DFT results

According to DFT (PBEsol), LiNbO3-type MgTiO3 (R3c) (-1% uniaxial strain along [11-20]) has a theoretical smallest valence-to-conduction band gap at the same k-point of 3.631 eV. When unstrained MgTiO3 (R-3) is measured, the band gap is 3.7 eV (298 K).
According to AM05, CsTl2NbSe4 (I-42m, #121) (in the unit cell of RbTl2NbSe4) has a theoretical smallest valence-to-conduction band gap at the same k-point of 1.990 eV.
According to revTPSS, RbAgS (P4/nmm, #129) has a theoretical smallest valence-to-conduction band gap at the same k-point of 0.803 eV.
At the revTPSS level, MgHN (Ama2, #40) shows a theoretical smallest valence-to-conduction band gap at the same k-point of 2.547 eV.
At the WC level, MgZnO2 (P4/nmm, #129) (at a pressure of 8 GPa) shows a theoretical smallest valence-to-conduction band gap at the same k-point of 3.366 eV. Measurements on MgZnO2 (alloy, P63mc) find a band gap of 4.5 eV (film).
At the PBE0+SOC level, RbLiZrF6 (P312, #149) shows a theoretical smallest valence-to-conduction band gap at the same k-point of 10.16 eV.
According to HSE06 hybrid DFT, BaPdO3 (P6_3mc, #186) has a theoretical smallest valence-to-conduction band gap at the same k-point of 3.513 eV.
According to HSE06 hybrid DFT, CaCl4 (P-1, #2) has a theoretical smallest valence-to-conduction band gap at the same k-point of 4.003 eV.
According to DD-r2SCANH, AgInGeSe4 (I-4, #82) (uniaxially strained by +1.5% along [001], zero transverse strain) has a theoretical smallest valence-to-conduction band gap at the same k-point of 2.112 eV.
According to HSE06 hybrid DFT, Zn4SSe2Te (Pmm2, #25) (under +3.6% shear between [100] and [010]) has a theoretical smallest valence-to-conduction band gap at the same k-point of 1.976 eV, a strain-induced change in total energy of 1.796 meV/atom and a τ of 0.675 GPa.
According to DFT-LDA, MgCN2 (R-3m, #166) (-0.5% uniaxial deformation along [0001]) has a theoretical smallest valence-to-conduction band gap at the same k-point of 4.476 eV.
At the MS2 level, Ba2STe (R-3m, #166) shows a theoretical smallest valence-to-conduction band gap at the same k-point of 2.175 eV.
According to r2SCAN+D3(BJ), ramsdellite TiO2 (Pnma) has a theoretical smallest valence-to-conduction band gap at the same k-point of 3.079 eV. As measured, TiO2 (anatase, I41/amd) has a smallest direct gap of 3.5 eV.
At the WC level, Y2O2Te (I4/mmm, #139) (at a pressure of 10 GPa) shows a theoretical smallest valence-to-conduction band gap at the same k-point of 2.261 eV.
At the HSE06 hybrid DFT level, SrSc2HfO6 (R-3, #148) shows a theoretical smallest valence-to-conduction band gap at the same k-point of 6.249 eV.
At the WC level, Ga3AlN3P (R3m, #160) (-1% (0001) biaxial strain) shows a theoretical smallest valence-to-conduction band gap at the same k-point of 0.155 eV.
According to HSE12, P2Te2SeS (P-1, #2) has a theoretical smallest valence-to-conduction band gap at the same k-point of 1.371 eV.
At the RS-DDH level, Mg2SSe (R-3m, #166) (at a pressure of 10 GPa) shows a theoretical smallest valence-to-conduction band gap at the same k-point of 4.257 eV.
According to GW (G0W0 from PBEsol), SiGe (P3m1) (at 6 GPa) has a theoretical smallest valence-to-conduction band gap at the same k-point of 1.525 eV.
According to DFT-LDA, Cs2GeP2 (Ibam) has a theoretical smallest valence-to-conduction band gap at the same k-point of 1.489 eV.
According to DD-RSH-CAM, Rb2Sc2F4Br3Cl (I4mm, #107) (-1.5% (001) biaxial strain) has a theoretical smallest valence-to-conduction band gap at the same k-point of 7.850 eV.
At the DD-r2SCANH level, SnGeO4 (Pmmm, #47) (+3% uniaxial deformation along [100]) shows a theoretical smallest valence-to-conduction band gap at the same k-point of 3.598 eV.
According to r2SCAN+rVV10, LaLuNb2O8 (Cm) (-2% biaxial strain in the (001) plane) has a theoretical smallest valence-to-conduction band gap at the same k-point of 3.617 eV.
At the mBJ level, KRbMg3GeP4 (P2, #3) (+2.4% uniaxial deformation along [001]) shows a theoretical smallest valence-to-conduction band gap at the same k-point of 2.099 eV.
According to HSE06 hybrid DFT, LiNbPtHg (F-43m, #216) has a theoretical smallest valence-to-conduction band gap at the same k-point of 1.324 eV.
According to r2SCAN meta-GGA, SrMg2Se3 (Immm) (on the lattice of CaMg2Se3) has a theoretical smallest valence-to-conduction band gap at the same k-point of 2.815 eV.
According to HSE06 hybrid DFT, Hg2Zn3Se4Te (R3m, #160) has a theoretical smallest valence-to-conduction band gap at the same k-point of 0.664 eV.
According to HSE06 hybrid DFT, Na7NbO6 (R3, #146) has a theoretical smallest valence-to-conduction band gap at the same k-point of 4.503 eV.
According to GW (G0W0 from HSE06), K2BiIO6 (Fm-3m, #225) has a theoretical smallest valence-to-conduction band gap at the same k-point of 4.028 eV.
At the HSE06 hybrid DFT level, K2Li2HfSe4 (C2/m, #12) shows a theoretical smallest valence-to-conduction band gap at the same k-point of 1.901 eV.
According to HSE06 hybrid DFT, Cd5ZnSSe5 (R3, #146) (-1% (0001) biaxial strain) has a theoretical smallest valence-to-conduction band gap at the same k-point of 1.749 eV, a strain-induced change in total energy of 1.608 meV/atom and a ⟨σ∥⟩ (tension positive) of -0.949 GPa.
According to SCAN0, InAl2As3 (P3m1, #156) has a theoretical smallest valence-to-conduction band gap at the same k-point of 2.458 eV.